DFT results

1. LiMnPtGe in F-43m: DFT (r2SCAN) largest local moment 3.95 μB, μ<sub>0M</sub> 0.83 T, magnitude of the spin polarisation P at the Fermi energy 54 %, energy of the lowest non-ferromagnetic order relative to the ferromagnetic state 151.8 meV per magnetic atom
2. Cs3NiO2(O2)2 in P-1: r2SCAN+U largest local moment 0.80 μB, μ<sub>0M</sub> 0.15 T, energy of the lowest non-ferromagnetic order relative to the ferromagnetic state 1 meV per magnetic atom
3. VBr2Cl in C2/m: r2SCAN+U+rVV10 largest local moment 1.81 μB, μ<sub>0M</sub> 0.00 T, energy of the lowest non-ferromagnetic order relative to the ferromagnetic state -1 meV per magnetic atom
4. FeCuF<sub>6</sub> in P312: DFT (r2SCAN) largest local moment 3.84 μB, μ<sub>0M</sub> 0.40 T, energy of the lowest non-ferromagnetic order relative to the ferromagnetic state 71 meV per magnetic atom
5. Ag<sub>3</sub>Na<sub>2</sub>O<sub>4</sub> in C2/m: DFT (r2SCAN) largest local moment 0.19 μB, μ<sub>0M</sub> 0.00 T, magnitude of the spin polarisation P at the Fermi energy 0.0 %, energy of the lowest non-ferromagnetic order relative to the ferromagnetic state -2.6 meV per magnetic atom
6. WFeBa<sub>2</sub>O<sub>6</sub> in P-6m2: r2SCAN+U largest local moment 3.93 μB, μ<sub>0M</sub> 0.00 T, energy of the lowest non-ferromagnetic order relative to the ferromagnetic state -7 meV per magnetic atom; vs experiment: WFeBa2O6 (I4/m): ordered moment = 3.49 μB (for Fe, 10 K, neutron powder diffraction)
7. MnLi<sub>2</sub>N<sub>2</sub> in Ibam: r2SCAN+rVV10 largest local moment 1.53 μB, μ<sub>0M</sub> 0.00 T
8. La2CuI2 in R-3m: r2SCAN+D3 largest local moment 0.13 μB, μ<sub>0M</sub> 0.06 T, magnitude of the spin polarisation P at the Fermi energy 21 %, energy of the lowest non-ferromagnetic order relative to the ferromagnetic state 9 meV per magnetic atom
9. monoclinic Cs<sub>7</sub>Na<sub>5</sub>Ce<sub>4</sub>F<sub>24</sub> in P2<sub>1</sub>, no. 4: r2SCAN+U (remark: the magnetic order is undecided) largest local moment 0.93 μB, μ<sub>0M</sub> 0.06 T
10. Au<sub>2</sub>RuHf<sub>2</sub> in I4/mmm: DFT (r2SCAN) largest local moment 0.60 μB, μ<sub>0M</sub> 0.04 T, magnitude of the spin polarisation P at the Fermi energy 18 %, energy of the lowest non-ferromagnetic order relative to the ferromagnetic state 3 meV per magnetic atom
11. CsCrBr2Cl in Cc: r2SCAN+rVV10 largest local moment 3.47 μB, μ<sub>0M</sub> 0.00 T, energy of the lowest non-ferromagnetic order relative to the ferromagnetic state -13 meV per magnetic atom
12. CoRe<sub>3</sub> in P6<sub>3</sub>/mmc: DFT (r2SCAN) largest local moment 0.83 μB, μ<sub>0M</sub> 0.15 T, magnitude of the spin polarisation P at the Fermi energy 42 %, energy of the lowest non-ferromagnetic order relative to the ferromagnetic state 10.4 meV per magnetic atom